DFT (PBE) run on MnSiS3, sheet finished: magnetization M = 0.48 Bohr magnetons per atom
r2SCAN meta-GGA run on Na2Hf3Cl8 (R3m), biaxial ε∥ = +4.5%, (11-20) plane (remark: doubtful) finished: harmonic average of the effective mass of holes over crystal directions = 2.063 m0, strain energy Es = 17.74 meV atom⁻¹
DFT (PBE) run on LaNiIn2 (Cmcm) finished: largest single-site spin moment (m_max) = 0.000 μ_B
PBE0 run on tetragonal spinel lithium zinc niobate (P4322) finished: calculated minimum direct energy gap = 6.547 eV
DFT (PBEsol) run on zinc monoselenide, biaxial ε∥ = -1.5%, (001) plane finished: strain energy Es = 2.969 meV atom⁻¹, average in-plane stress (tensile positive) = -1.278 GPa
DFT (PBEsol) run on AuAgMg2 (Fm-3m) finished: crystallographic density Dx = 8.448 g/cm3, mean distance to the closest neighbouring atom = 2.826 angstrom, lattice parameter a = 6.526 angstrom, average distance from the Mg site to its 8 nearest neighbors = 2.826 angstrom
optB86b-vdW run on Ta3Li (Pm-3n) finished: ΔEf = 0.45 eV atom⁻¹
SevenNet-l3i5 (machine-learned potential) run on Ge3Si11 (R3m), uniaxially strained by +1% along [0001], zero transverse strain finished: strain energy Es = 0.991 meV atom⁻¹, σ_uniaxial (tensile > 0) = 1.487 GPa
rev-vdW-DF2 run on MgPbO2 (P4mm) finished: electron effective mass m* = 0.64 m0
DFT-LDA run on columbium carbide (P63/mmc) finished: average volume per atom = 12.8 A^3/atom; vs observed: NbC (Fm-3m): volume 11.16 Å³/atom (diffraction)
DFT (PBE) run on V3O2F4 (Pmn21) finished: magnetization M = 0.78 Bohr magnetons per atom
WC run on Rb2KFeF6 (Fm-3m) finished: harmonic average of the effective mass of holes over crystal directions = 3.405 m0, largest single-site spin moment (m_max) = 4.128 μ_B
SevenNet-0 (machine-learned potential) run on sodium metaniobate (R3m), biaxial ε∥ = +1.5%, (0001) plane finished: strain energy Es = 4.189 meV atom⁻¹, average in-plane stress (tensile positive) = 3.395 GPa
DFT (PBE) run on ordered KTa0.5Nb0.5O3 (P4/mmm), +3.6% shear deformation between [001] and [100] (remark: doubtful) finished: electron effective mass m* = 0.39 m0
r2SCAN meta-GGA run on RuPdGe2 (P21) finished: calculated band gap Eg = 0.00 eV
PET-OMAD-S+D3(BJ) (machine-learned potential) run on ordered Mg0.75Zn0.25O (Pmmm) finished: average volume per atom = 9.2 A^3/atom
DFT (PBEsol) run on cubic lanthanum aluminium oxide (Pm-3m) finished: ΔE relative to Imma = 5.41 meV atom⁻¹
r2SCAN meta-GGA run on Ge4Si5C5 (Cm) finished: min. Si–1NN distance = 1.919 angstrom, longest Si bond length in the first coordination shell = 2.347 angstrom
HSEsol run on Sc2AlGa3N6 (Cm), at 3 GPa finished: calculated minimum direct energy gap = 2.961 eV
r2SCAN meta-GGA run on ordered ReSSe0.5Te0.5 (P3m1) (remark: doubtful: it includes the strain energy of another functional's geometry) finished: ΔEf = -0.15 eV atom⁻¹
PET-MAD-S 1.6 (machine-learned potential) run on HfZrSe4 (P4/mmm) finished: average volume per atom = 23.5 A^3/atom
DFT (PBE) run on LaMnSn2 (Cmcm) finished: magnetization M = 0.76 Bohr magnetons per atom
DFT (PBE) run on manganese ditelluride (Pa-3) finished: spin polarization near the Fermi level = -20.76 %, largest single-site spin moment (m_max) = 3.434 μ_B; vs observed: ordered moment 5 μB (pyrite, for Mn)
PBE+D3(BJ) run on BiSb3SeTe5 (R3m), uniaxial strain ε = -1.5% along [001] finished: c = 58.28 angstrom, crystallographic density Dx = 6.954 g/cm3, mean distance to the closest neighbouring atom = 3.007 angstrom, min. Bi–1NN distance = 3.042 angstrom, longest Bi bond length in the first coordination shell = 3.243 angstrom